We ran HISS on monoclinic ordered Pd2In0.5Ga0.5Al2 in C2/m and found that its DOS near EF (about ±0.2 eV) is 0.205 states/eV per atom. When Ti2GaB3 in Imm2 is calculated with PBEsol, the DOS near EF (about ±0.4 eV) is 0.183 states/eV per atom, the VRH shear modulus G is 156.1 GPa, the isotropic Young's modulus in the Voigt–Reuss–Hill (VRH) scheme is 372.3 GPa, the highest zone-center phonon frequency of the computed cell is 840.3 cm⁻¹, the Poisson's ratio (Voigt–Reuss–Hill average) is 0.192 and the longitudinal wave velocity of the polycrystalline aggregate is 8.739 km/s. When Pt7Ag in Fm-3m is calculated with N12, the lowest optical-branch frequency at the BZ center (negative for an imaginary mode) is 88.00 cm⁻¹. We ran r2SCAN on hexagonal ScLuO3 in P-6m2 and found that its average volume per atom is 15.9 Å³ per atom. When rhombohedral CaZrO3 (calcium zirconate) in R-3c is calculated with HSE06, the calculated E_gap is 5.53 eV. When cubic Cs3SeO4H in P-43m is calculated with PBEsol, the formation energy per atom is -1.18 eV atom⁻¹. When Heusler TiCo2Al in Fm-3m is calculated with LDA, the DOS near EF (about ±0.2 eV) is 0.750 states/eV per atom, the avg. Fermi velocity vF is 2.523 10⁵ m/s, the electron spin polarization in an energy window around EF is 23.77 % and the highest spin moment of any atom is 0.396 μ_B. In the lab, it shows an ordered moment of 0.35 μB (for Co). When MgLaZn2In in I-4m2 is calculated with PET-OMat-S (machine-learned potential), the lowest optical-branch frequency at the BZ center (negative for an imaginary mode) is 82.45 cm⁻¹. When Ba3CaTe4 in P4/mmm is calculated with r2SCAN+D3(BJ), the calculated E_gap is 1.90 eV. We ran optB88-vdW on orthorhombic Rb4SnPbAs4 in I222 and found that its formation energy per atom is -0.40 eV atom⁻¹. We ran r2SCAN+D3(BJ) on cinnabar-type mercury selenide in P3221 (+1.5% biaxial strain in the (11-20) plane) and found that its lowest optical-branch frequency at the BZ center (negative for an imaginary mode) is 29.12 cm⁻¹. We ran PBEsol on hexagonal CaAuAs in P63mc and found that its average volume per atom is 21.7 Å³ per atom.